Formula & Symmetry & Case & Method & Remark & Result & experimental value \\
\hline
Ge4Si5C5 & Cm & - & PET-OMat-S (machine-learned potential) & - & energy of formation 0.46 eV/atom & - \\
Cd5SSe2Te2 & Imm2 & - & LDA & - & volume 23.3 Å³/atom & - \\
TiZrSr2O6 & Amm2 & - & PBEsol & doubtful & mean electron mass 2.49 m_e & - \\
Hf2Ta2TiSe10 & P3m1 & +1.5% biaxial strain in the (0001) plane & PBE+D3(BJ) & - & lattice constant a 3.611 Å; lattice constant c 30.04 Å; density 7.618 g/cm³; mean distance to the nearest neighbour 2.623 Å; shortest distance from Ta to its first shell of neighbours 2.625 Å; longest distance from Ta to its first shell of neighbours 2.627 Å & - \\
Hf2SrBaO6 & Fm-3m & +1% (111) biaxial strain, out-of-plane dimension fixed & PBE & - & mean distance to the nearest neighbour 2.279 Å; shortest distance from Hf to its first shell of neighbours 2.107 Å; longest distance from Hf to its first shell of neighbours 2.107 Å & - \\
ZrSiN2O & Cc & in the unit cell of GeSiN2O & HSE06+D3(BJ)-ATM & - & calculated smallest direct gap 4.549 eV & - \\
NbHfS4 & - & 2D form, uniaxial strain of +2.4% parallel to the shortest primitive vector, no Poisson relaxation & PBE & - & density of states within about 0.2 eV of the Fermi level 0.407 states/eV per atom & - \\
ordered Ge0.25Si0.75C & P3m1 & +1.5% uniaxial strain parallel to [0001] & HSE06@PBE & - & calculated smallest direct gap 4.341 eV & - \\
ScHf2TaO8 & I-4 & +3% biaxial strain in the (001) plane & HSE06 & - & calculated smallest direct gap 5.297 eV & - \\
SnPbTe2 & P4/mmm & uniaxially strained by +2.4% along [001], zero transverse strain & r2SCAN & - & calculated smallest direct gap 0.256 eV & - \\
PbCdAg2 & Pmm2 & - & SevenNet-l3i5 (machine-learned potential) & - & lowest optical phonon at the zone centre (negative if imaginary) 40.09 cm⁻¹ & - \\
ordered Cd0.75Zn0.25O & Imm2 & - & PBE & - & energy of formation -1.06 eV/atom & - \\
W2MoO9 & Cmmm & - & r2SCAN & doubtful: it includes the strain energy of another functional's geometry & energy of formation -2.19 eV/atom & - \\
titanium orthosilicate & P2 & - & PBE & - & volume 17.0 Å³/atom & - \\
aluminium nitride & - & - & HSEsol & - & calculated band gap 5.51 eV & band gap 6.0 eV (hexagonal) \\
ordered RbBr0.5I0.5 & P4/mmm & - & r2SCAN & - & volume 46.5 Å³/atom & - \\
beta-trisilicon tetranitride & - & - & PBE & doubtful: it includes the strain energy of another functional's geometry & energy of formation -1.10 eV/atom & formation enthalpy -828 kJ/mol (powder, 298.15 K, fluorine combustion calorimetry) \\
Zn2Cd3Mg3O8 & Pmm2 & biaxial ε∥ = +1.5%, (001) plane & r2SCAN & - & lattice constant a 3.150 Å; lattice constant b 9.013 Å; lattice constant c 6.272 Å; density 6.237 g/cm³; mean distance to the nearest neighbour 2.141 Å; shortest distance from Mg to its first shell of neighbours 2.089 Å & - \\
LiKH2Te2 & Pm & -1.6% uniaxial strain parallel to [001] & PBE & - & calculated band gap 2.29 eV & - \\
scandium orthotantalate & P-4m2 & - & PBE & - & volume 10.8 Å³/atom & - \\
ordered Hf0.25Zr0.75N & C2/m & - & PBEsol & - & shortest distance from Hf to its first shell of neighbours 2.233 Å; longest distance from Hf to its first shell of neighbours 2.268 Å & - \\
NbBiLi2O6 & P4/m & - & PBEsol & - & lowest optical phonon at the zone centre (negative if imaginary) -220.6 cm⁻¹ & - \\
TaSi2C3 & P3m1 & biaxial ε∥ = +0.5%, (0001) plane & LDA & - & calculated band gap 0.00 eV & - \\
Bi2AgS3Br & P21/m & uniaxially strained by +2.4% along [100], zero transverse strain & MS2 & - & calculated band gap 0.82 eV & - \\